First-principles data

Calculations on Hf2NiSn3 (R-3m, rhombohedral) with GGA-PBEsol (remark: without LO-TO splitting) yield a top optical phonon of 266 cm-1.
Calculations on HgZn3Se3Te (Pmm2, orthorhombic) with r2SCAN meta-GGA (remark: without LO-TO splitting) yield a top optical phonon of 217 cm-1.
With PET-OMat-S (machine-learned potential), we obtain for V5Al (P4/mmm, tetragonal) (remark: without LO-TO splitting) a top optical phonon of 324 cm-1.
With HSE06+D3, we obtain for WSSe (P-6m2) (+3.6% shear strain between [1-100] and [0001]) (remark: without LO-TO splitting) a top optical phonon of 449 cm-1. When WSSe (P3m1) is measured, the highest zone-centre phonon is 422 cm⁻¹ (film, 1 layer, 10 K, Raman).
Calculations on RbLi2InBr5Cl (P1, triclinic) (P = 2 GPa) with GGA-PBEsol (remark: without LO-TO splitting) yield a top optical phonon of 319 cm-1.
Calculations on Sr2FeAuO6 (R-3, rhombohedral) with MACE-MPA-0 (machine-learned potential) (remark: not the ground state; without LO-TO splitting) yield a top optical phonon of 551 cm-1.
Calculations on Sr2MgZn (P4/mmm, tetragonal) with GGA-PBEsol (remark: without LO-TO splitting) yield a top optical phonon of 166 cm-1.
Calculations on RhAl3 (Pm-3n, cubic) with DFT-LDA (remark: without LO-TO splitting) yield a top optical phonon of 581 cm-1.
Calculations on Mg2ScPd2 (C2/m) with r2SCAN meta-GGA (remark: without LO-TO splitting) yield a top optical phonon of 280 cm-1.
Calculations on LaPdGa3 (I4mm, tetragonal) with HSE06 hybrid DFT (remark: without LO-TO splitting) yield a top optical phonon of 216 cm-1.
With PET-OMat-S (machine-learned potential), we obtain for Na3VH6 (R-3, rhombohedral) (cell parameters taken from Na3CrH6) (remark: without LO-TO splitting) a top optical phonon of 1591 cm-1.
With PET-MAD-S 1.6 (machine-learned potential), we obtain for RbNaCd2P2 (P4mm, tetragonal) (remark: without LO-TO splitting) a top optical phonon of 255 cm-1.
Calculations on Ti4CrC4 (I4/m, tetragonal) with PET-OMat-S (machine-learned potential) (remark: without LO-TO splitting) yield a top optical phonon of 739 cm-1.
With GGA-PBEsol, we obtain for SrNbNiAs2 (I-4m2, tetragonal) (remark: without LO-TO splitting) a top optical phonon of 286 cm-1.
Calculations on L10 MnNi with r2SCAN meta-GGA (remark: without LO-TO splitting) yield a top optical phonon of 263 cm-1.
With vdW-DF3-opt1, we obtain for SiAsS (P-1, triclinic) ([100] axis strained uniaxially by +2.4%) (remark: without LO-TO splitting) a top optical phonon of 520 cm-1.
Calculations on AuAsO4 (I-4, tetragonal) with GGA-PBEsol (remark: without LO-TO splitting) yield a top optical phonon of 790 cm-1.
With HSE06 hybrid DFT, we obtain for TiNbGaAl (Pmmm) (remark: without LO-TO splitting) a top optical phonon of 329 cm-1.
With GGA-PBEsol, we obtain for Ta2MoRh (P4/mmm, tetragonal) (remark: doubtful: differences from other cells or methods may come from unequal k-meshes, smearings or other settings; without LO-TO splitting) a top optical phonon of 243 cm-1.
Calculations on Ce2N2Se (P-3m1) (-3% biaxial strain in the (0001) plane) with PET-OMat-S (machine-learned potential) (remark: without LO-TO splitting) yield a top optical phonon of 434 cm-1.
Calculations on Ti2CrH2 (I4/mmm, tetragonal) with r2SCAN meta-GGA (remark: without LO-TO splitting) yield a top optical phonon of 1378 cm-1.
With PET-MAD-S 1.6 (machine-learned potential), we obtain for LiBa2AgSb2 (P-6m2, hexagonal) (remark: without LO-TO splitting) a top optical phonon of 327 cm-1.
With r2SCAN meta-GGA, we obtain for Al3As2P (Imm2, orthorhombic) (remark: without LO-TO splitting) a top optical phonon of 423 cm-1.
With r2SCAN meta-GGA, we obtain for GaAl2As2P (Cm, monoclinic) (remark: without LO-TO splitting) a top optical phonon of 420 cm-1.
With GGA-PBEsol, we obtain for D022 NbPd3 (I4/mmm, tetragonal) (sheared by +5.4% between the [110] and [001] axes) (remark: without LO-TO splitting) a top optical phonon of 214 cm-1.
Calculations on Ba4CaSe5 (R-3m, rhombohedral) (cell parameters taken from Ba4CaTe5) with HSE06 hybrid DFT (remark: without LO-TO splitting) yield a top optical phonon of 178 cm-1.
With PET-OMat-S (machine-learned potential), we obtain for ScZrRuRh (F-43m) (remark: without LO-TO splitting) a top optical phonon of 244 cm-1.
With r2SCAN meta-GGA, we obtain for scheelite LaNbO4 (biaxially strained by +1.6% in the (001) plane, cell otherwise fixed) (remark: without LO-TO splitting) a top optical phonon of 796 cm-1. In the lab, LaNbO4 (C2/c) shows a highest zone-centre phonon of 803 cm⁻¹ (at room temperature, by Raman spectroscopy, on a polycrystal).
Calculations on Pt2P3N (P21) (-4.5% uniaxial strain along [010], other dimensions held) with MACE-MPA-0 (machine-learned potential) (remark: without LO-TO splitting) yield a top optical phonon of 592 cm-1.
With r2SCAN meta-GGA, we obtain for Ti2Se3 (R-3c, rhombohedral) (biaxially strained by +1% in the (0001) plane, cell otherwise fixed) (remark: without LO-TO splitting) a top optical phonon of 319 cm-1.
Calculations on Cs2InScS4 (P-3m1) with r2SCAN meta-GGA (remark: without LO-TO splitting) yield a top optical phonon of 341 cm-1.
Calculations on WNb2Mo3 (Amm2, orthorhombic) with PET-MAD-S 1.6 (machine-learned potential) (remark: without LO-TO splitting) yield a top optical phonon of 217 cm-1.